Computed values

HSE06 gives ordered Sn0.25Si0.75 in Imm2 (ε_[001] = -1.6%, uniaxial) a lattice parameter a of 4.045 Å, a length of lattice vector b of 13.28 Å, a lattice parameter c of 6.872 Å, a density ρ of 3.651 g/cm3, an average nearest-neighbor distance ⟨dNN⟩ of 2.409 Å and a minimum distance from Si to its nearest neighbors of 2.370 Å.

PBEsol+DMFT gives Hf4CoZn in P4/mmm a calculated energy gap of 0.00 eV.

SevenNet-l3i5 (machine-learned potential) predicts that Pb2HgS3 in C2/m (remark: without LO-TO splitting) has a highest phonon wavenumber at q = 0 (without LO–TO splitting) of 256 cm⁻¹.

Experiment gives unstrained ZnSnAs2 (I-42d) a band gap of 0.65 eV. HSE12s predicts that chalcopyrite ZnSnAs2 in I-42d (-1% biaxial strain in the (001) plane) has a calculated minimum direct band gap of 0.863 eV, an energy difference ΔE with respect to the unstrained lattice of 1.704 meV per atom and a half-trace of the in-plane stress tensor (compression negative) of -1.014 GPa.

HSE06 gives SrBi2S4 in R-3m a calculated energy gap of 1.76 eV.

rev-vdW-DF2 predicts that SrSn2Te3 in P-3m1 has a hole effective mass (harmonic mean over directions) of 0.191 m0.

rSCAN predicts that Mg3BN3 in P6_3/mmc has a calculated energy gap of 1.82 eV.

rVV10 gives HfSe3 in P21/m (+1.5% uniaxial strain along [010]) an energy difference ΔE with respect to the unstrained lattice of 1.882 meV per atom and a σ_uniaxial (tensile > 0) of 1.653 GPa.

HISS predicts that V2Al in Cmcm (+3% biaxial strain in the (010) plane) has an average volume per atom of 13.8 Å3/atom.

Experiment gives MgCl2 (R-3m) a band gap of 9.2 eV. PBEsol gives MgCl2 in I-42d a calculated minimum direct band gap of 5.349 eV.

PET-MAD-S 1.6 (machine-learned potential) predicts that ordered Ta0.5Nb0.5Pd in P4mm (remark: without LO-TO splitting) has a highest phonon wavenumber at q = 0 (without LO–TO splitting) of 221 cm⁻¹.

PET-OMAD-S (machine-learned potential) gives RbTlSn2Cl6 in R3 a lowest q = 0 optical phonon frequency ν_opt (minus sign if imaginary) of 37.83 cm⁻¹.